Computed values

[HSEsol] Be4 Mg3 Na2 Sc2 Se14 Zn3 [No. 6]: computed bandgap energy = 2.20 eV
[hybrid DFT (HSE06)] Ir2 S4 Zn1 [No. 227]: computed bandgap energy = 2.13 eV
[DFT (r2SCAN)] BiPdSe [P213]: computed bandgap energy = 0.00 eV [measured: band gap 0 eV (a metal, no gap)]
[hybrid DFT (HSE06)] B3 Be1 Ga1 O7 [No. 12]: computed bandgap energy = 6.32 eV
[hybrid DFT (HSE06)] ZnGaZrN3 [P63mc]: computed bandgap energy = 2.87 eV
[hybrid DFT (HSE06)] As2 Cu3 In5 Se6 [No. 217]: computed bandgap energy = 0.70 eV
[hybrid DFT (HSE06)] Cl2 Hg2 O1 [No. 14]: computed bandgap energy = 1.96 eV
[hybrid DFT (HSE06)] Cl2 Tl1 [No. 88]: computed bandgap energy = 2.98 eV
[DFT (r2SCAN)] N2 Zn3 [No. 62]: computed bandgap energy = 0.00 eV [measured: N2 Zn3 (cubic anti-bixbyite, Ia-3): optical gap 1.35 eV (film, optical transmittance and reflectance)]
[r²SCAN+rVV10] Na2 Ni1 Rh3 Si4 [No. 25]: computed bandgap energy = 0.00 eV
[hybrid DFT (HSE06)] Pd2ThS4 [I41/a]: computed bandgap energy = 1.71 eV
[DFT-LDA] N10 Na1 Sc7 Zr2 [No. 160]: computed bandgap energy = 0.00 eV
[hybrid DFT (HSE06)] Nb12 O44 Sn7 [No. 2]: computed bandgap energy = 4.14 eV
[hybrid DFT (HSE06)] Cd3 Se2 Te1 [No. 44]: computed bandgap energy = 1.30 eV
[hybrid DFT (HSE06)] Li2 Nb1 O4 Ta1 [No. 187]: computed bandgap energy = 2.24 eV
[DD-r²SCANH with spin-orbit coupling] Hf1 Mg1 N2 [No. 166]: computed bandgap energy = 2.41 eV
[hybrid DFT (HSE06)] Cd3 In1 Li1 Mg1 O6 [No. 15]: computed bandgap energy = 2.31 eV
[hybrid DFT (HSE06)] LaSb3S6 [P21/m]: computed bandgap energy = 1.56 eV
[hybrid DFT (HSE06)] Al1 O32 Ti15 [No. 119]: computed bandgap energy = 0.50 eV
[hybrid DFT (HSE06)] As1 Br3 Cl1 S4 Sb3 [No. 1]: computed bandgap energy = 2.40 eV
[hybrid DFT (HSE06)] Cd1 Cu1 Li1 Se4 Si1 [No. 82]: computed bandgap energy = 2.15 eV
[hybrid DFT (HSE06)] Cd5 O6 Zn1 [No. 12]: computed bandgap energy = 1.02 eV [measured: Cd5 O6 Zn1 (alloy, Fm-3m): optical gap 2.88 eV (film, optical absorption)]
[hybrid DFT (HSE06)] MgZnGa2Al2Te2Se6 [C2]: computed bandgap energy = 2.69 eV
[hybrid DFT (HSE06)] GdGaO3 [Pnma]: computed bandgap energy = 5.67 eV
[hybrid DFT (HSE06)] Al1 Hg1 K1 Pd1 S4 [No. 82]: computed bandgap energy = 2.29 eV
[DFT (r2SCAN)] As2 C3 Nb2 Ta2 [No. 166]: computed bandgap energy = 0.00 eV
[hybrid DFT (HSE06)] Na8 O11 Sn4 [No. 1]: computed bandgap energy = 2.18 eV
[DFT (r2SCAN)] Na1 P3 Si2 [No. 15]: computed bandgap energy = 0.98 eV
[r²SCAN+rVV10] Cs1 Hf6 Te2 [No. 139]: computed bandgap energy = 0.00 eV
[hybrid DFT (HSE06)] Li2CaMgAl2N4 [P21]: computed bandgap energy = 4.37 eV
[r²SCANh] Al5 Cd6 Cu6 S18 Tl1 [No. 8]: computed bandgap energy = 1.25 eV
[r²SCANh] PdCd7P16 [P1]: computed bandgap energy = 0.65 eV